Computed values

According to DFT (PBEsol), ZrN (P-62m) (on the lattice of ZrO) has a B_0 of 233 GPa. Measurements on unstrained ZrN (Fm-3m) find a bulk modulus of 248 GPa. According to r2SCAN+rVV10, VMoNi8 intermetallic (P4/m) has a mean density of states in a window of roughly ±0.2 eV centred on E_F of 1.103 states/eV per atom. At the DFT (PBEsol) level, AlCu5 intermetallic (P2/m) (on the lattice of NiCu5) shows a mean density of states in a window of roughly ±0.2 eV centred on E_F of 0.299 states/eV per atom. According to DFT (PBEsol), IrPd2Ge4 (P-1) (-1% uniaxial strain along [001]) (remark: doubtful: it relaxed to a cell whose proportions differ from the given one's by over 8%) has a mean density of states in a window of roughly ±0.2 eV centred on E_F of 0.311 states/eV per atom, a strain-induced change in total energy of 1.007 meV atom⁻¹ and a uniaxial stress σ (positive in tension) of -1.826 GPa. According to DFT (r2SCAN), PtNi6Au intermetallic (P4/mmm) (-1.5% biaxial strain in the (001) plane) has a net magnetic moment μ of 0.60 μ_B/atom. According to rev-vdW-DF2, MgCuO2 (I4mm) (on the lattice of MgSnO2) has a C44 of -3.68 GPa. According to DFT (r2SCAN), β-germanium(IV) nitride (P63/m) (+1.2% shear strain between [1-100] and [11-20]) (remark: doubtful: two programs disagree under PBEsol) has a harmonic mean of the directional hole effective masses of 5.745 m0. At the GFN1-xTB (tight binding) level, Sn4CSi3 (Amm2) (remark: without LO-TO splitting) shows an ω_max(Γ) of 518 1/cm. At the AM05 level, NiSi2P3 (Cm) (Imm2 order) shows an atomic volume of 17.1 A^3/atom. At the MACE-MPA-0 (machine-learned potential) level, potassium mercury selenide (KHgSe) (C2/m) shows a B_0 of 23 GPa. At the MGGAC level, rubidium gold fluoride (RbAuF6) (R-3) shows a harmonic mean of the directional hole effective masses of 4.715 m0. According to evGW0@r2SCAN, AgNCO (Pm) has a theoretical band gap of 3.46 eV. According to DFT (r2SCAN), Ag2Te2O7 (Imma) (-1.5% biaxial strain in the (001) plane) has an atomic volume of 12.7 A^3/atom. At the DFT (PBEsol) level, NiCu intermetallic (P3m1) (at 4 GPa) shows an atomic volume of 10.6 A^3/atom. At the DFT (r2SCAN) level, gold germanide (Au3Ge) (P63/mmc) shows an E_form of 0.14 eV/atom. At the PET-OMat-S (machine-learned potential) level, cadmium chromium vanadium oxide (CdCr2VO6) (R3) (R3 order with 12% unlike pairs) shows an E − E(R3 order, 100% unlike pairs) of 20.16 meV atom⁻¹. At the N12 level, tantalum palladium sulfide (Ta2PdS6) (C2/m) (+3% biaxial strain in the (100) plane, other dimensions held) (remark: doubtful: the gap is so narrow that the bands may be crossed or inverted) shows a theoretical band gap of 0.11 eV. Measurements on Ta2PdS6 (C2/m) find a band gap of 0.82 eV (nanostructure, 3 layers). According to v2-sregTM, vanadium molybdenum oxide (V2MoO8) (Cmm2) has a strong-absorption onset (α = 10 μm⁻¹) of 2.430 eV, a reflectance at 589 nm of 26.17 %, an index of refraction at 589 nm of 3.076, an optical constant k at λ = 589 nm of 0.223, an index of refraction at 193 nm of 1.878 and an optical constant k at λ = 193 nm of 1.502. According to hybrid DFT (HSE06), ordered PbSe0.5Te0.5 (Imma) has an atomic volume of 32.0 A^3/atom. According to DFT (r2SCAN), yttrium cobalt nickel silicide (Y2CoNi4Si3) (P-4m2) has a mean density of states in a window of roughly ±0.2 eV centred on E_F of 0.626 states/eV per atom, a spin polarisation near the Fermi level of -11.71 % and a maximum local spin moment of 1.935 μB. At the PET-OMat-S (machine-learned potential) level, Al4GaNP4 (Imm2) (+1% uniaxial strain along [001]) shows an atomic volume of 18.7 A^3/atom. At the PET-OMat-S (machine-learned potential) level, tantalum niobium boride (Ta2NbB6) (R-3m) shows a C44 of 223.4 GPa, a Voigt-Reuss-Hill Poisson ratio ν_VRH of 0.211, a longitudinal wave velocity of the polycrystalline aggregate of 7.359 km s⁻¹, a transverse elastic wave velocity in the polycrystal of 4.456 km s⁻¹ and an elastic-constant Debye temperature T_D of 698.3 K. According to hybrid DFT (HSE06), Zr3Ga2 (P4/mbm) has a theoretical band gap of 0.00 eV. According to HSE12, BaFe4O7 (P63/m) (+1.5% uniaxial strain along [1-100]) (remark: not the ground state) has a theoretical band gap of 3.31 eV.